First-principles data

r²SCAN run on Sc₄GeAs₂Se(10-1) slab (No. 10), Sc₂AsSe-terminated, with Sc₂GeAs beneath finished: work function Φ = 3.70 eV
r²SCAN run on Mg₀.₆₂₅Ni₀.₃₇₅S (No. 225), statistically disordered mixed crystal finished: mean first-shell distance R for Mg–S pairs = 2.57 Å, mean first-shell distance R for Ni–S pairs = 2.48 Å
r²SCAN run on Ni₂ZrSb(0001) slab (No. 194), Ni-terminated, with Sb beneath and, on the other side, Zr-terminated, with Ni beneath finished: averaged surface energy E_surf = 1.90 J/m2, average isotropic surface stress (positive = tensile) = 0.2 N/m
r²SCAN run on Heusler ScAu₂In(110) slab, ScAu₂In-terminated, with ScAu₂In beneath finished: work function Φ = 4.23 eV
r²SCAN run on D019 Ti₃In(10-11) slab, TiIn-terminated, with 2 Ti beneath finished: tensile surface stress τ averaged over in-plane directions = 1.9 N/m
r²SCAN run on FeSi (Pm-3m), (111) surface, ending in half a plane of Fe over Si finished: outward relaxation of surface Fe atoms relative to the slab center = -0.22 Å
HSE run on AlN, Ca–C defect pair (CaAl–CN) (remark: C_N–Ca_Al(+4) may not be converged; C_N(+5) may not be converged) finished: Eb (isolated defects minus complex) for EF at the VBM = 2.85 eV
r2SCAN+rVV10 with HSE06 band edges run on Ba₂OTe (No. 129), vacancy on the Te sublattice (VTe) finished: charge-state transition level (+1/+2) referenced to the VBM = 1.45 eV, charge-state transition level (+1/+2) under the CBM = 1.15 eV, charge-state transition level (0/+1) referenced to the VBM = 2.46 eV, charge-state transition level (0/+1) under the CBM = 0.14 eV
r2SCAN with HSE06 band edges run on SnGe3O8 (Immm), interstitial H finished: charge-state transition level (0/+1) referenced to the VBM = 3.26 eV, charge-state transition level (0/+1) under the CBM = 0.02 eV
r²SCAN run on TiN, neutral vacancy on the N sublattice (VN), N-rich finished: unrelaxed E_form = 3.25 eV, net magnetic moment change Δμ = 0.0 μB
r²SCAN run on Sr₃AlHO₄(100) slab (No. 140), Sr-terminated, with 2 O beneath, from the bulk band edges (remark: The ionisation energy lies outside the usual range, so it may be wrong; The electron affinity lies outside the usual range, so it may be wrong) finished: electron affinity χ = -3.70 eV
r²SCAN run on LiAlCl₄(010) slab (No. 14), terminated by 2 Cl (out of AlCl₃), with AlCl (out of AlCl₃) and Cl beneath finished: surface energy γ = 0.05 J/m2
DD-RSH-CAM run on ZnInGaO₄ (No. 160), Ag interstitial (Agᵢ) (remark: further charges may be stable) finished: no-phonon line energy for electron trapping by the defect in charge state +2 = 3.03 eV, dFC (electron capture, initial charge state +2) = 1.14 eV, mean phonon energy of the q → q − 1 electron-capture transition with q = +2 = 63 meV, HR factor S, lower limit (e⁻ capture, charge state +2) = 18.2, classical CC-diagram barrier to nonradiative electron trapping by a defect of charge +2 = 0.79 eV, PL peak position for radiative electron capture by the +2 charge state = 1.90 eV
r²SCAN run on Zr₅NiSb₃ (No. 193), neutral vacancy on the Ni sublattice (VNi), Ni-rich finished: E_form = 0.80 eV
r2SCAN with HSE06 band edges run on Mg4Nb2O9 (P-3c1), interstitial O, in the growth that favours it most finished: formation energy in the +3 charge state with the Fermi level at the valence band maximum = 0.89 eV, formation energy in the +2 charge state with the Fermi level at the valence band maximum = 1.23 eV, formation energy in the +1 charge state with the Fermi level at the valence band maximum = 1.68 eV, formation energy in the 0 charge state with the Fermi level at the valence band maximum = 2.85 eV, formation energy in the -1 charge state with the Fermi level at the valence band maximum = 6.13 eV, formation energy in the -2 charge state with the Fermi level at the valence band maximum = 8.73 eV
HSE run on Ti₂Pt₂AlSb(101) slab (No. 122), terminated by a half layer of Pt, with TiSb beneath, from the bulk band edges finished: ionization potential (IP) = 4.73 eV
r²SCAN run on hexagonal BN (No. 194), Br diffusing interstitially, charge state +1 finished: Em in the (0 0 1) plane = 0.18 eV
r2SCAN with HSE06 band edges run on thortveitite-type Lu₂Si₂O₇, P at the Si position (PSi) finished: charge-state transition level (-1/+1) referenced to the VBM = 5.29 eV, charge-state transition level (-1/+1) under the CBM = 1.25 eV
HSE run on BaAgSF (No. 129), O at the F position (OF) (remark: further charges may be stable) finished: charge-state transition level (-1/0) referenced to the VBM = 0.07 eV, charge-state transition level (-1/0) under the CBM = 2.45 eV
r2SCAN+rVV10 run on Mg₂CdTeSe₂(110) slab (No. 36), MgSe-terminated, with CdTe beneath finished: surface energy γ = 0.47 J/m2
HSE run on Lu₂MoO₆(102) slab (No. 121), terminated by O (out of LuO₂), with LuO (out of LuO₂) and MoO₂ beneath, from the bulk band edges finished: electron affinity χ = 3.00 eV
r²SCAN run on ErSF (No. 129), neutral vacancy on the S sublattice (VS), S-rich finished: E_form = 4.04 eV
r2SCAN+rVV10 run on In₂NpF₄ (No. 2) finished: D(EF) with spin-orbit interaction = 0.43 per eV per atom
r²SCAN run on YCuOSe (P4/nmm), (102) surface, ending in CuO over Se, from the bulk band edges finished: electron affinity χ = 2.57 eV
r²SCAN run on stannite Cu₂ZnSnS₄, neutral vacancy on the S sublattice (VS), S-rich finished: unrelaxed E_form = 3.08 eV, net magnetic moment change Δμ = 0.0 μB
r²SCAN run on norsethite BaMg(CO₃)₂ (No. 166) finished: formation energy from the elements = -2.33 eV per atom; vs expt.: formation enthalpy -2351 kJ/mol (powder, 298.15 K, temperature dependence of the solubility product)
HSE run on MgO, magnesium divacancy (VMg–VMg) (remark: v_Mg–v_Mg(0) can rearrange into a lower defect; the host may rearrange around v_Mg–v_Mg(0)) finished: charge-state transition level (-2/0) referenced to the VBM = 1.07 eV, charge-state transition level (-2/0) under the CBM = 5.47 eV
HSE run on CaCrP₂O₇(101) slab (No. 2), terminated by a half layer of O, with Cr beneath, from the bulk band edges finished: ionization potential (IP) = 6.17 eV
r2SCAN with HSE06 band edges run on MgGeN₂ (No. 8), vacancy on the Ge sublattice (VGe), site 2a at 0.75 0 0.27 (remark: further charges may be stable) finished: 0–0 transition energy for hole capture starting from charge state -1 = 1.83 eV, Franck–Condon shift for hole capture at charge -1 = 0.78 eV, average vibrational quantum for hole capture by a center of charge -1 = 78 meV, lower bound to the Huang-Rhys S factor for hole capture at a centre in charge state -1 = 10.0, classical energy barrier for hole capture by multiphonon emission at charge -1 = 0.35 eV, Eem (radiative h⁺ capture, initial charge -1) = 1.05 eV
r²SCAN run on ErCuSn(20-21) slab (No. 194), Er-terminated, with Sn beneath and, on the other side, Sn-terminated, with Cu beneath finished: averaged surface energy E_surf = 1.43 J/m2, average isotropic surface stress (positive = tensile) = 0.9 N/m
r2SCAN with HSE06 band edges run on Ag₂VO₂(AsO₄) (No. 2), F at the O position (F_O), site 2i at 0.17 1.0 0.26 finished: 0–0 transition energy for hole capture starting from charge state -1 = 1.51 eV, Franck–Condon shift for hole capture at charge -1 = 0.68 eV, average vibrational quantum for hole capture by a center of charge -1 = 26 meV, classical energy barrier for hole capture by multiphonon emission at charge -1 = 0.25 eV, Eem (radiative h⁺ capture, initial charge -1) = 0.83 eV, emission linewidth at room temperature for hole capture by the -1 charge state = 0.46 eV
HSE run on jeppeite (K₂Ti₆O₁₃), (20-1) slab, terminated by K (out of KO), with O, O (out of KO) and Ti beneath, from the bulk band edges finished: ionization potential (IP) = 5.94 eV